compound & symmetry & case & method & remark & result & experiment \\
\hline
w-boron nitride & - & - & r²SCAN & - & volume 5.9 Å³/atom & BN (F-43m): volume = 5.91 Å³/atom (diffraction) \\
Sn3Ge2 & R-3m & - & r²SCAN & - & volume 30.1 Å³/atom & - \\
Ta2O3 & P4/m & - & r²SCAN & - & energy of formation -2.53 eV/atom & - \\
B2 nickel monoaluminide(221) & - & treated as non-magnetic & r²SCAN & - & surface energy 2.11 J/m2 & - \\
triclinic Bi$_{3}$LaO$_{6}$ & P-1 & - & r²SCAN+rVV10 & - & volume 17.8 Å³/atom & - \\
tetragonal ordered ZnTe$_{0.5}$S$_{0.5}$ & P-4m2 & - & r²SCAN+rVV10 & - & density 5.13 g/cm³; energy above competing phases 66 meV/atom; cohesive energy 2.92 eV/atom & - \\
tetragonal Ta$_{3}$C$_{2}$ & P4/nmm & - & r²SCAN & - & volume 12.6 Å³/atom & - \\
AsRb3S2SeTe & #14 & (110) surface & r²SCAN & - & surface energy 0.19 J/m2 & - \\
In2TaO5 & C2/c & - & r²SCAN & - & computed band gap 0.93 eV & - \\
CaCr6Sn & R-3 & - & r²SCAN & - & energy of formation 0.32 eV/atom & - \\
SrMgIn2O5 & P-6m2 & - & r²SCAN & - & computed band gap 1.55 eV & - \\
HfW4C5 & R-3m & - & r²SCAN & - & volume 10.8 Å³/atom & - \\
monoclinic Ag$_{2}$S$_{2}$O$_{5}$ & P2$_{1}$/m & - & r²SCAN+rVV10 & - & energy of formation -0.87 eV/atom & - \\
triclinic Al$_{6}$In$_{2}$BeSiN$_{10}$ & P1 & - & HSE & - & net moment 0.00 μB/atom & - \\
Ag2SbXeF11 & C2/c & - & HSE & - & computed band gap 1.16 eV & - \\
rhombohedral Tc$_{3}$TiO$_{12}$ & R3m & - & r²SCAN & - & energy of formation -1.68 eV/atom & - \\
cubic TcNbTi$_{2}$ & Fm-3m & - & r²SCAN & - & energy of formation -0.15 eV/atom & - \\
MoMnSb2 & P21/m & - & the RPA on formation and cohesion (on r²SCAN's orbitals) & - & cohesive energy by the RPA 3.65 eV per atom & - \\
monoclinic RuGd$_{2}$O$_{5}$ & P2$_{1}$/c & - & r²SCAN+rVV10 & - & volume 11.9 Å³/atom & - \\
monoclinic HgLi$_{4}$S$_{3}$ & C2/m & - & HSEsol & - & net moment 0.00 μB/atom & - \\
orthorhombic FeNb$_{2}$ & Cmcm & - & r²SCAN & - & bulk modulus 175 GPa & - \\
monoclinic PdTaY$_{2}$S$_{6}$ & P2$_{1}$/c & - & r²SCAN+rVV10 & - & energy of formation -1.59 eV/atom & - \\
trigonal CuYTeS & P3m1 & start: r²SCAN, carriers: both & G₀W₀@r²SCAN & - & hole mass by G0W0, in the heaviest direction 0.94 mₑ; assured density-of-states mass of the holes by G0W0 0.36 mₑ; complexity factor of the holes by G0W0 1.1; assured complexity factor of the holes by G0W0 1.1 & - \\
orthorhombic Sc$_{2}$SrO$_{2}$ & Cmmm & - & r²SCAN & the magnetic order is undecided & largest atomic moment 0.11 μB; magnetisation 0.03 T; size of the spin polarisation at Fermi level 10 % & - \\